Benchmark for monoclinic Ag3VO4

### Highest zone-center phonon (calculated without LO-TO splitting)
| source | value | notes |
|---|---|---|
| expt. | 822 cm⁻¹ | powder, 295 K, Raman spectroscopy |
| DFT (PBEsol) | 808.3 cm⁻¹ | calculated |
| r2SCAN meta-GGA | 817.7 cm⁻¹ | calculated |
| HSE06 hybrid DFT | 873 cm⁻¹ | calculated |

### Volume
| source | value | notes |
|---|---|---|
| expt. | 14.58 Å³/atom | 100 K, diffraction |
| expt. | 14.55 Å³/atom | 153 K, diffraction |
| DFT (PBE) | 15.35 Å³/atom | calculated |
| PET-MAD-S 1.6 (machine-learned potential) | 14.49 Å³/atom | calculated |
| r2SCAN0 | 14.7 Å³/atom | calculated |
| r2SCAN meta-GGA | 14.45 Å³/atom | calculated |
| PBE0 | 15.33 Å³/atom | calculated |
| HSE06 hybrid DFT | 15.41 Å³/atom | calculated |
| HSE06+D3 | 14.28 Å³/atom | calculated |
| BLYP | 16.79 Å³/atom | calculated |
| DFT-LDA | 13.28 Å³/atom | calculated |
| RPBE | 17.89 Å³/atom | calculated |
| rVV10 | 14.95 Å³/atom | calculated |
| DFT (PBEsol) | 14.01 Å³/atom | calculated |
| HSEsol | 14.27 Å³/atom | calculated |
| r2SCAN+U | 14.46 Å³/atom | calculated |

### Static dielectric constant
| source | value | notes |
|---|---|---|
| expt. | 13 | polycrystal, 92% dense, 298 K, AC impedance spectroscopy |
| r2SCAN meta-GGA | 10.4 | calculated |
| HSE06 hybrid DFT | 10 | calculated |